DFT results

As measured, In2O3 (Ia-3) has an electronic permittivity of 3.95. As measured, In2O3 (cubic, Tl2O3 type, Ia-3) has a refractive index of 2.08 (at 589.3 nm). According to r2SCAN meta-GGA, rh-indium sesquioxide has a lowest zone-center optical phonon frequency (negative if imaginary) of 127.6 cm^-1, a ⟨ε∞⟩ of 4.473 and a static refractive index n(0) averaged over directions of 2.115. At the revTPSS level, TaPt3 (Pmmn) (-3% biaxial strain in the (001) plane) shows a theoretical electronic band gap of 0.0 eV. At the WC level, trigonal Pt2Pd (P-3m1) shows an atomic volume of 15 Å^3/atom. According to DFT-LDA, trigonal Mo4S3Se5 (P3m1) has an E_form of -0.9 eV atom⁻¹. At the r2SCAN+rVV10 level, Ge2BiInS5 (P3m1) shows a Voigt–Reuss–Hill shear modulus of 16.01 GPa, a VRH-averaged elastic modulus E of 42.23 GPa, a second-order elastic constant C11 of 86.37 GPa, a second-order elastic constant C12 of 53.59 GPa, a second-order elastic constant C13 of 24.86 GPa and a second-order elastic constant C33 of 33.25 GPa. In the lab, unstrained ZnO (wurtzite, P63mc) shows a band gap of 3.37 eV. According to DFT (PBE), ZnO (P42/mnm) (+2% uniaxial strain along [001], other dimensions held) has a theoretical electronic band gap of 0.7 eV. According to DFT (PBEsol), In2AlNSb2 (I-4m2) (-3% biaxial strain in the (001) plane) has an atomic volume of 25 Å^3/atom. At the WC level, Cu3Au-type Ni3Pt shows an atomic volume of 12 Å^3/atom. According to DFT (PBE), rhombohedral lithium nickel phosphate (R-3) has an E_form of -1.8 eV atom⁻¹. Experimentally, unstrained BaO2 (I4/mmm) has a volume of 16.52 Å³/atom (diffraction). At the DFT (PBE) level, tetragonal barium dioxide (-1.6% (100) biaxial strain) shows an atomic volume of 17 Å^3/atom. According to SevenNet-l3i5 (machine-learned potential), BaPbSn2O6 (Pmm2) has an atomic volume of 15 Å^3/atom. According to PET-OMAD-S (machine-learned potential), tetragonal SnZrBa2O6 (P4/mmm) (+1.5% (100) biaxial strain) has an energy relative to the unstrained structure of 6.264 meV/atom and a mean biaxial stress (tension positive) of 4.521 GPa. According to r2SCAN meta-GGA, tetragonal BiLi (P4/mmm) (P = 2 GPa) (remark: doubtful; without LO-TO splitting) has a highest optical phonon frequency at Γ of 274 cm^-1. According to DFT (PBEsol), trigonal Zn3MgS4 (P3m1) has an atomic volume of 20 Å^3/atom. At the TPSS level, trigonal Cd2SSe (P3m1) shows an E_form of -0.6 eV atom⁻¹. At the r2SCAN meta-GGA level, orthorhombic Li5PS4Cl2 (Amm2) ((001)-plane biaxial strain: +1%, cell clamped out of plane) shows an average distance from each atom to its closest neighbor of 2.227 Å, a minimum first-shell coordination distance d_min of S of 2.051 Å and a maximum first-shell S–neighbour separation r_max of 2.053 Å. When InSb (F-43m) is measured, the bulk modulus is 47 GPa (zincblende). According to DFT-LDA, zinc-blende InSb (F-43m) has an incompressibility of 46 GPa. At the r2SCAN meta-GGA level, a sheet of ZrS2 (+0.75% biaxial strain in its plane) shows a theoretical electronic band gap of 1.7 eV. According to r2SCAN meta-GGA, Mg2Cd2ZnHgTe6 (C2) (+1% biaxial strain in the (100) plane) has a maximum first-shell Cd–neighbour separation r_max of 2.844 Å and an out-of-plane strain normal to (100) of -1.310 %. According to DFT (PBEsol), monoclinic AlIn2Cu3O6 (C2/m) (+2% (001) biaxial strain) has an energy relative to the unstrained structure of 8.073 meV/atom and a mean biaxial stress (tension positive) of 5.155 GPa. According to GW (G0W0@PBE), tetragonal NbKRb2O8 (I-42m) has a theoretical Eg^dir of 5.805 eV. According to DFT (PBEsol), rhombohedral ZnCdTe2 (R3m) (remark: without LO-TO splitting) has a highest optical phonon frequency at Γ of 176 cm^-1. At the DFT (PBEsol) level, trigonal Co7Ir3 (P3m1) (remark: doubtful: the run may have ended in a false, metastable or unconverged electronic or spin state) shows a net magnetization of 1.0 μB per atom. At the r2SCAN meta-GGA level, trigonal WCrScO6 (P321) shows a highest spin moment of any atom of 2.880 μB.